- AlFe in Imma, no. 74, +2% biaxial strain in the (001) plane: LDA theoretical band-gap energy 0.0 eV [measured: unstrained AlFe (Pm-3m): band gap 0 eV (metallic, no gap)]
- HfGe5N8 in I-4, no. 82: r2SCAN theoretical band-gap energy 1.9 eV
- Al4N3P in Pm, no. 6: HSE06 theoretical band-gap energy 1.4 eV
- YS2 in C2/m, no. 12: HSE06 theoretical band-gap energy 2.9 eV
- InScK2I4Br2 in P-1, no. 2, on the lattice of Rb2ScInI4Br2: PBEsol theoretical band-gap energy 1.9 eV
- InGeS in R-3m, no. 166: HSE06 theoretical band-gap energy 1.0 eV
- Nb7Ti in P4/mmm, no. 123: HSE06 theoretical band-gap energy 0.0 eV [measured: Nb0.875Ti0.125 (alloy, Im-3m): band gap 0 eV (a metal, no gap)]
- MoHfTi2C4 in P2/m, no. 10, on the lattice of Ti2WMoC4: HSE06 theoretical band-gap energy 0.0 eV
- zinc-blende BeSe: HSE06 theoretical band-gap energy 3.5 eV [measured: band gap 4.2 eV]
- Pt6Y2B in Fm-3m, no. 225: optB86b-vdW theoretical band-gap energy 0.0 eV
- AgZnVO4 in I-4: B3PW91 theoretical band-gap energy 3.8 eV
- YFrSe2 in R-3m, no. 166, -1.6% uniaxial strain along [11-20]: PBEsol theoretical band-gap energy 1.6 eV
- ordered CdSe0.5Te0.5 in P-4m2, no. 115: HSE06 theoretical band-gap energy 1.3 eV
- InPdLi2 in F-43m, no. 216: LDA theoretical band-gap energy 0.0 eV
- Sn2SrGe2 in P-3m1, no. 164: HSE12 theoretical band-gap energy 0.0 eV
- Y3C2 in R-3m, no. 166: HSEsol theoretical band-gap energy 0.0 eV
- ScSeF in P6_3/mmc, no. 194, on the lattice of YSeF: HSE06 theoretical band-gap energy 2.2 eV
- Nb3Rh in Fm-3m: HSEsol theoretical band-gap energy 0.0 eV [measured: Nb3Rh (A15, Pm-3n): band gap 0 eV (a metal, no gap)]
- Cr2Co in Fd-3m, -1.5% biaxial strain in the (111) plane, other dimensions held: HSE06 theoretical band-gap energy 0.0 eV
- PtSSe in R-3m, no. 166, +1.8% shear strain between [1-100] and [0001]: HSE06+D3(BJ) theoretical band-gap energy 0.2 eV
- ScCuSSe in C2/m: PBEsol theoretical band-gap energy 0.6 eV
- In2CaP2 in R-3m, no. 166: PBEsol theoretical band-gap energy 0.4 eV
- InCu3 in Pm-3m, no. 221, on the lattice of Cu3Al: HSE06 theoretical band-gap energy 0.0 eV
- AuNi2In in F222: r2SCAN theoretical band-gap energy 0.0 eV